According to DFT-PBEsol, Sr2AlTaSe6 (C2/m, #12) (on the lattice of Sr2AlTaS6) has a calculated band gap of 0.2 eV.
At the PBE0@PBE level, InGa4AlN6 (P3m1, #156) shows a calculated band gap of 2.7 eV.
At the DFT-r2SCAN level, HgZnS2 (Cm, #8) (+1.6% biaxial strain in the (001) plane, other dimensions held) shows a calculated band gap of 0.8 eV.
According to PW91, Au4NF (P-43m, #215) has a calculated band gap of 0.0 eV.
According to HSE06@PBE, ZnCd5Te6 (P31m) has a calculated band gap of 1.5 eV.
According to HSE06@PBE, Al4PAs3 (Amm2, #38) has a calculated band gap of 2.0 eV.
Experiment gives Si0.5Ge0.5 (alloy, amorphous) an optical gap of 1.43 eV (film, hydrogenated a-Si,Ge:H, about 50 at.% Ge, magnetron sputtered, Tauc plot). According to DFT-PBEsol, SiGe (P3m1) (+3% biaxial strain in the (0001) plane) has a calculated band gap of 0.0 eV.
At the r2SCANh level, Mg3CdZn4O8 (Pm, #6) (-2% uniaxial strain along [001]) shows a calculated band gap of 2.2 eV.
According to DFT (LDA), ZrWN2 (Pmm2) has a calculated band gap of 0.0 eV.
When Ge0.75Sn0.25S (Pnma) is measured, the band gap is 1.4 eV (nanostructure, diffuse reflectance). At the B3LYP level, SnGe3S4 (Pm, #6) (remark: doubtful) shows a calculated band gap of 1.1 eV.
According to DFT-r2SCAN, VNbSe4 (P21/c) (spins ferromagnetic) has a calculated band gap of 0.0 eV.
According to DFT-PBE, Si8C7Ge (Pm) (-0.5% biaxial strain in the (001) plane) has a calculated band gap of 0.0 eV.
At the PBE+rVV10L level, Hf3SnO8 (P-4m2, #115) shows a calculated band gap of 2.6 eV.
At the PBE0@PBE level, orthorhombic potassium niobate shows a calculated band gap of 4.7 eV.
According to GFN1-xTB (tight binding), TaMo3S5Se3 (Pm, #6) (-1.5% uniaxial strain along [001]) has a calculated band gap of 0.0 eV.
According to DFT (LDA), TaWN2 (P-6m2, #187) has a calculated band gap of 0.0 eV.
According to HSEsol, InGa2ScN4 (P3m1, #156) has a calculated band gap of 2.2 eV.
According to DFT (LDA), GeSi5N8 (I-4, #82) (+0.8% biaxial strain in the (001) plane) has a calculated band gap of 3.5 eV.
In experiments on K2PdC2 (P-3m1), the optical gap is 2.55 eV (at the absorption edge's inflection point, at an unstated temperature, by diffuse reflectance, on a powder). According to GW (G₀W₀@PBE), K2PdC2 (P-3m1, #164) has a calculated band gap of 2.1 eV.
When unstrained BaTiO3 (Pm-3m) is measured, the band gap is 3.41 eV (thermal gap from high-temperature equilibrium conductivity (above 600 C), conductivity minimum vs PO2). At the GW (G₀W₀@PBE) level, cubic barium titanate (Pm-3m, #221) (on the lattice of PbTiO3) shows a calculated band gap of 3.1 eV.
According to LAK, a 2D sheet of SnGeSe2 (+2.4% biaxial strain in its plane) has a calculated band gap of 1.7 eV.
According to DFT-HSE06, tetragonal lead titanate (P4mm, #99) has a calculated band gap of 2.7 eV.
At the PBE0 level, ScTaO4 (P-4m2) shows a calculated band gap of 4.8 eV.
According to DFT-PBEsol, yttrium orthoaluminate (R-3c, #167) (started as R3c) has a calculated band gap of 5.1 eV.
At the PBE+U level, kieserite-type H2CoSeO5 (-3% biaxial strain in the (001) plane) shows a calculated band gap of 2.2 eV.
Experiment gives HfTiO4 (orthorhombic, Pbcn) an optical gap of 3.42 eV (nanostructure, nanocrystalline sputtered film, allowed indirect transition, optical transmission). At the DFT-PBEsol level, HfTiO4 (R-3m) shows a calculated band gap of 1.5 eV.
According to HSE06@PBE, ZnSnO2 (P4mm, #99) has a calculated band gap of 2.2 eV.
Experiment gives Ga2AlN3 (alloy, P63mc) a band gap of 4.09 eV (film, photoluminescence peak). According to HSE06@PBE, Ga2AlN3 (P3m1, #156) (-1% uniaxial strain along [11-20]) has a calculated band gap of 3.7 eV.
Experimentally, unstrained AgCuS (room-temperature orthorhombic (beta), Cmc21) has a band gap of 0.9 eV (optical diffuse reflectance). At the DFT-HSE06 level, silver copper sulfide (Cmcm, #63) (-1.2% biaxial strain in the (010) plane) (remark: doubtful: the step to a band edge, which was taken from another method's bands, may not hold here) shows a calculated band gap of 0.9 eV.
According to DFT-PBEsol, In2GaAlS6 (P-6m2, #187) (at 2 GPa) has a calculated band gap of 0.5 eV.
Experimentally, InGa3N4 (alloy, P63mc) has a band gap of 2.55 eV (film, 105 nm, 295 K, optical transmission). At the HSE06@PBE level, InGa3N4 (Pm, #6) (+1% uniaxial strain along [010]) shows a calculated band gap of 1.9 eV.
When unstrained CaZn2Sb2 (P-3m1) is measured, the band gap is 0.26 eV (polycrystal, thermal gap from the Seebeck maximum). According to DFT-PBEsol, CaZn2Sb2 (P-3m1, #164) (+3% biaxial strain in the (0001) plane) has a calculated band gap of 0.0 eV.